Calculated properties

## W2SiP (P4mm)
SOGGA11 results
atomic volume: 14 Å3/atom

## AgAlTe2 (silver aluminum telluride) (Pmn2_1), -0.8% biaxial strain in the (100) plane
PET-OMat-S (machine-learned potential) results
atomic volume: 32 Å3/atom
measured: unstrained AgAlTe2 (I-42d): volume = 29.31 Å³/atom (diffraction)

## TiVC2 (R-3m)
LDA results
atomic volume: 9 Å3/atom

## RuIr2 (P-3m1)
LDA results
atomic volume: 14 Å3/atom

## Ca6Mg2C (Fm-3m)
PET-OMAD-S (machine-learned potential) results
atomic volume: 31 Å3/atom

## Ca8Pd3Au (P422)
SG4 results
atomic volume: 27 Å3/atom

## RuLiZn2 (Fm-3m)
r²SCAN+SOC results
atomic volume: 13 Å3/atom

## Cr3Si-type Mo3Sn
HSE06 results
atomic volume: 16 Å3/atom